First-principles data

With r²SCAN, we obtain for Ba3Mo2O9 in R-3c, rhombohedral a shear modulus of 27 GPa and a Young's modulus of 73 GPa. With GGA-PBEsol, we obtain for ZrTaC2 in R-3m, rhombohedral a calculated band gap of 0.00 eV. Calculations on Ho2Sn2O7 in Fd-3m, cubic with r2SCANh yield a volume of 12.5 Å³ per atom. With anisotropic Eliashberg theory in r2SCAN, we obtain for Zr6ON5 in C2/m, monoclinic a superconducting temperature by anisotropic Eliashberg theory in r2SCAN of 19.8 K. Calculations on PdSn4 in Ccce, orthorhombic with optB86b-vdW yield a net magnetic moment of 0.00 μB per atom. Calculations on Nd2Rh3Al9 in Cmcm with GGA-PBEsol yield an energy to lift an f electron into the empty bands, in the Hubbard-I limit of 4.3 eV. Calculations on chalcopyrite ZnGeAs2 with r²SCAN yield a bulk modulus of 70 GPa. Calculations on Bi4Te3S3 in R3m with rev-vdW-DF2 yield a net magnetic moment of 0.00 μB per atom. With HSE, we obtain for Tb2CTe in P6_3/mmc, hexagonal a formation energy of -1.02 eV per atom. With r²SCAN, we obtain for CaIrSn2 in Cmcm, orthorhombic a density of 8.77 g/cm³, an energy above competing phases of -47 meV/atom, a cohesive energy of 4.56 eV/atom and a states at Fermi level of 0.35 per eV per atom. With r2SCAN+rVV10, we obtain for Ga4GeSb2Se in I-42m, tetragonal a volume of 26.0 Å³ per atom. With the Bethe-Salpeter equation for an X-ray absorption spectrum (on r2SCAN's bands), we obtain for orthorhombic perovskite CdSnO3 (remark: at one of O's 2 sites) a cross-section at the first peak of the O K edge by the Bethe-Salpeter equation of 1.97 Mb. Calculations on BaNiAl4 in Cmcm, orthorhombic with r²SCAN yield a reflectance at 58.4 nm by TDDFT of 2.8 %, a reflectance at 30.4 nm by TDDFT of 0.29 %, a depth of absorption at 58.4 nm by TDDFT of 21.5 nm and a depth of absorption at 30.4 nm by TDDFT of 81.5 nm. With G0W0 from r2SCAN, we obtain for CaVO2 in R-3m, rhombohedral (start: r²SCAN) a band gap by G0W0 from r2SCAN of 2.87 eV, a least direct gap within one spin by G0W0 from r2SCAN of 2.91 eV, a splitting of the conduction edge between the spins by G0W0 from r2SCAN of 0.00 eV and a splitting of the valence edge between the spins by G0W0 from r2SCAN of 0.00 eV. With HSE06 with spin-orbit coupling where it matters, at 300 K, we obtain for cubic pyrochlore Ca2Nb2O7 a density-of-states mass of the holes in HSE06 of 4.20 mₑ. With r2SCAN+rVV10, we obtain for Sn2TeSe in Pm, monoclinic a formation energy of -0.34 eV per atom. With r²SCAN, we obtain for the (001) surface of CaFeF5 in P21/c a surface energy of 0.46 J/m². Calculations on Y2ZrN3 in P-3m1 with r²SCAN yield a root-mean-square Fermi velocity of 8.02 10⁵ m/s, a plasma frequency along a of 5.20 eV, a plasma frequency along b of 5.20 eV and a plasma frequency along c of 3.53 eV. Calculations on GeSb3Se6 in R3, rhombohedral with r2SCAN+rVV10 yield a density of 5.04 g/cm³, an energy above competing phases of 117 meV/atom, a cohesive energy of 3.03 eV/atom and a states at Fermi level of 0.30 per eV per atom. Calculations on the (100) surface of CuZr2S4 in Fd-3m with r2SCAN+rVV10 yield a surface energy of 0.82 J/m². Calculations on Sr2Rh4PtB4 (021) in Fmmm, orthorhombic with r²SCAN yield a surface energy of 1.61 J/m². With r²SCAN, we obtain for Ti4O3N in Pm-3m a formation energy of -2.38 eV per atom. Calculations on Fe3Si in Pm-3n, cubic with r²SCAN yield a volume of 11.6 Å³ per atom. In the lab, Fe3Si (Fm-3m) shows a volume of 11.34 Å³/atom (diffraction). Calculations on Hf3ZnN in Cmcm with r²SCAN yield a bulk modulus of 162 GPa.